{"formula": "Ta3B2", "sg": "P4/mbm", "xc": "DFT-PBE", "a [Å]": 6.202, "c-axis lattice parameter [Å]": 3.298, "measured": "a = 6.184 Å (U3Si2 type)"}
{"formula": "orthorhombic Au3TaS2Te2", "sg": "Cmm2", "case": "Bi substituting for Te (Bi_Te), -0.8% biaxial strain in the (010) plane (indexed on the ordered cell), 25% Bi doping", "xc": "DFT (LDA)", "a [Å]": 8.106, "unit cell dimension b [Å]": 8.701, "c-axis lattice parameter [Å]": 5.881, "mean dopant-site bond length (CN = 4) [Å]": 2.783, "relative change in volume per atom [%]": -0.553}
{"formula": "monoclinic GeSi5", "sg": "Cm", "xc": "DFT-r2SCAN", "a [Å]": 10.79, "unit cell dimension b [Å]": 3.855, "c-axis lattice parameter [Å]": 12.72}
{"formula": "trigonal ordered Ga0.5Al0.5P", "sg": "P3m1", "case": "Hg substituting for Al (Hg_Al) (site 2 of 3), 1-in-9 replacement", "xc": "DFT-r2SCAN", "a [Å]": 3.878, "c-axis lattice parameter [Å]": 18.99, "mean dopant-site bond length (CN = 4) [Å]": 2.517, "relative change in volume per atom [%]": 1.003}
{"formula": "trigonal ordered Si0.5Sn0.5", "sg": "P3m1", "case": "Al substituting for Si (Al_Si) (site 2 of 3), x_Al = 16.7%", "xc": "DFT-r2SCAN", "a [Å]": 4.252, "c-axis lattice parameter [Å]": 10.57, "mean dopant-site bond length (CN = 4) [Å]": 2.681, "relative change in volume per atom [%]": 1.609}
{"formula": "cubic Li2AuCd", "sg": "Fm-3m", "xc": "DFT-r2SCAN", "a [Å]": 6.311}
{"formula": "orthorhombic WSSe", "sg": "Imm2", "xc": "PBE+D3(BJ)", "a [Å]": 3.217, "unit cell dimension b [Å]": 25.04, "c-axis lattice parameter [Å]": 5.560, "ρ_calc [g cm⁻³]": 8.744, "avg. NN distance r_NN [Å]": 2.447, "mean spacing of neighbouring layers [Å]": 6.261}
{"formula": "orthorhombic Th3Tl5", "sg": "Cmcm", "xc": "DFT-r2SCAN", "a [Å]": 10.38, "unit cell dimension b [Å]": 8.386, "c-axis lattice parameter [Å]": 10.48}
{"formula": "rhombohedral GaSbP6", "sg": "R3m", "xc": "DFT-PBEsol", "a [Å]": 7.267, "c-axis lattice parameter [Å]": 9.821, "ρ_calc [g cm⁻³]": 4.185, "avg. NN distance r_NN [Å]": 2.318, "minimum distance between any two atoms [Å]": 2.237}
{"formula": "hexagonal La2O3", "sg": "P-3m1", "case": "Y substituting for La, 1 in 12", "xc": "DFT-PBEsol", "a [Å]": 3.889, "c-axis lattice parameter [Å]": 6.020, "mean dopant-site bond length (CN = 7) [Å]": 2.410, "relative change in volume per atom [%]": -1.477}
{"formula": "orthorhombic CoWP", "sg": "Pnma", "xc": "DFT-PBEsol", "a [Å]": 5.737, "unit cell dimension b [Å]": 3.711, "c-axis lattice parameter [Å]": 6.684, "ρ_calc [g cm⁻³]": 12.78, "avg. NN distance r_NN [Å]": 2.236, "minimum distance between any two atoms [Å]": 2.169}
{"formula": "trigonal WPtS3Te", "sg": "P3m1", "case": "Ta substituting for W (Ta_W), 1-in-4 replacement", "xc": "rev-vdW-DF2", "a [Å]": 3.413, "mean dopant-site bond length (CN = 6) [Å]": 2.623, "relative change in volume per atom [%]": 0.382}
{"formula": "tetragonal RuIrO4", "sg": "P-42_1m", "xc": "DFT-r2SCAN", "a [Å]": 4.493, "c-axis lattice parameter [Å]": 6.294}
{"formula": "B20 PtGa", "case": "Si substituting for Ga (Si_Ga), 1-in-16 replacement", "xc": "DFT-PBE", "a [Å]": 4.964, "mean dopant-site bond length (CN = 7) [Å]": 2.581, "relative change in volume per atom [%]": -0.459}
{"formula": "In2Ga2P3As", "sg": "Cmm2", "case": "Te substituting for As, 1 in 4", "xc": "DFT-r2SCAN", "a [Å]": 8.159, "unit cell dimension b [Å]": 8.159, "c-axis lattice parameter [Å]": 5.791, "mean dopant-site bond length (CN = 4) [Å]": 2.772, "relative change in volume per atom [%]": 2.410}
{"formula": "trigonal TiTa2Co9", "sg": "P3m1", "case": "Ru substituting for Co (Ru_Co) (site 1 of 5), x_Ru = 11.1%", "xc": "DFT-PBEsol", "a [Å]": 4.649, "c-axis lattice parameter [Å]": 7.663, "mean dopant-site bond length (CN = 6) [Å]": 2.383, "relative change in volume per atom [%]": 2.264}
{"formula": "NbMoS4", "sg": "Cm", "case": "P substituting for S (site 3 of 4), 1 in 24", "xc": "r2SCAN+D3(BJ)", "a [Å]": 12.09, "unit cell dimension b [Å]": 3.264, "c-axis lattice parameter [Å]": 5.666, "mean dopant-site bond length (CN = 3) [Å]": 2.423, "relative change in volume per atom [%]": -0.330}
{"formula": "NbSiC2", "sg": "P3m1", "xc": "DFT-r2SCAN", "a [Å]": 3.224, "c-axis lattice parameter [Å]": 10.93}
{"formula": "Ba4Zr2HfTiO12", "sg": "I4mm", "case": "N substituting for O (site 5 of 5), 4.17% N", "xc": "DFT-r2SCAN", "a [Å]": 8.272, "c-axis lattice parameter [Å]": 8.397, "mean dopant-site bond length (CN = 2) [Å]": 2.136, "relative change in volume per atom [%]": 0.904}
{"formula": "rutile germanium dioxide", "case": "N substituting for O (N_O), biaxial ε_∥ = -2% on (001), doping level 1/16", "xc": "DFT-PBEsol", "a [Å]": 4.342, "c-axis lattice parameter [Å]": 2.939, "mean dopant-site bond length (CN = 3) [Å]": 1.901, "relative change in volume per atom [%]": 0.516}
{"formula": "rhombohedral Li2TaNbO6", "sg": "R3", "case": "Ti substituting for Ta (Ti_Ta), 1-in-4 replacement", "xc": "DFT (LDA)", "a [Å]": 5.065, "c-axis lattice parameter [Å]": 13.67, "mean dopant-site bond length (CN = 6) [Å]": 1.955, "relative change in volume per atom [%]": -0.619}
{"formula": "carbon", "case": "Ge substitutional (Ge_C) in a sheet, 1-in-32 replacement", "xc": "DFT-r2SCAN", "a [Å]": 2.471, "thickness t measured between outermost atomic centres [Å]": 1.572, "mean dopant-site bond length (CN = 3) [Å]": 1.859, "relative variation of the area per atom [%]": 1.195}
{"formula": "tolbachite (CuCl2)", "sg": "C2/m", "xc": "PBE+D3(BJ)", "a [Å]": 6.835, "unit cell dimension b [Å]": 3.316, "c-axis lattice parameter [Å]": 6.537, "∠(a, c) of the conventional cell [°]": 119.3, "measured": "a = 6.904, b = 3.3, c = 6.824 Å (298 K, powder X-ray diffraction, on the paper's own axes)"}
{"formula": "monoclinic Cs4PdNiSb4", "sg": "C2/m", "xc": "DFT-PBEsol", "a [Å]": 14.81, "unit cell dimension b [Å]": 7.555, "c-axis lattice parameter [Å]": 6.606, "ρ_calc [g cm⁻³]": 5.319, "avg. NN distance r_NN [Å]": 2.952, "∠(a, c) of the conventional cell [°]": 91.22}
{"formula": "MgB2TiO6", "sg": "R-3", "xc": "DFT-PBEsol", "a [Å]": 4.656, "c-axis lattice parameter [Å]": 14.52}
{"formula": "orthorhombic platinum silicide", "sg": "Pnma", "xc": "DFT-PBEsol", "a [Å]": 5.580, "unit cell dimension b [Å]": 3.604, "c-axis lattice parameter [Å]": 5.925, "ρ_calc [g cm⁻³]": 12.44, "avg. NN distance r_NN [Å]": 2.423, "minimum distance between any two atoms [Å]": 2.423, "measured": "a = 5.595, b = 3.603, c = 5.932 Å (diffraction, on the paper's own axes), density = 12.394 g/cm³ (MnP type, X-ray density)"}
{"formula": "monoclinic molybdenum ditelluride", "xc": "PBE+D3(BJ)", "a [Å]": 6.337, "unit cell dimension b [Å]": 3.469, "c-axis lattice parameter [Å]": 13.27, "ρ_calc [g cm⁻³]": 8.018, "avg. NN distance r_NN [Å]": 2.729, "∠(a, c) of the conventional cell [°]": 94.06, "measured": "a = 6.339, b = 3.466, c = 13.844 Å (1T' monoclinic, X-ray diffraction, on the paper's own axes), density = 7.67 g/cm³ (β, monoclinic)"}
{"formula": "rhombohedral ordered Sn0.4Si0.6C", "sg": "R3m", "xc": "DFT-PBEsol", "a [Å]": 3.273, "c-axis lattice parameter [Å]": 40.46}
{"formula": "HfZrTi2Si8", "sg": "Cm", "case": "Ta substituting for Ti, 12.5% Ta", "xc": "DFT-r2SCAN", "a [Å]": 7.192, "unit cell dimension b [Å]": 7.223, "c-axis lattice parameter [Å]": 7.323, "mean dopant-site bond length (CN = 10) [Å]": 2.699, "relative change in volume per atom [%]": 0.138}
{"formula": "ZnIn2S4", "sg": "Fd-3m", "case": "Mg substituting for In, 25% Mg", "xc": "DFT (LDA)", "a [Å]": 10.38, "mean dopant-site bond length (CN = 6) [Å]": 2.525, "relative change in volume per atom [%]": -2.409}
{"formula": "monoclinic silver", "sg": "C2/m", "case": "Pt substitutional (Pt_Ag), x_Pt = 6.25%", "xc": "DFT-PBE", "a [Å]": 4.130, "unit cell dimension b [Å]": 4.130, "c-axis lattice parameter [Å]": 2.920, "mean dopant-site bond length (CN = 12) [Å]": 2.903, "relative change in volume per atom [%]": -1.226}
{"formula": "Bi", "case": "(0001) film, about 8 Å thick", "xc": "DFT-PBEsol", "a [Å]": 4.526, "avg. NN distance r_NN [Å]": 3.066, "thickness t measured between outermost atomic centres [Å]": 5.562}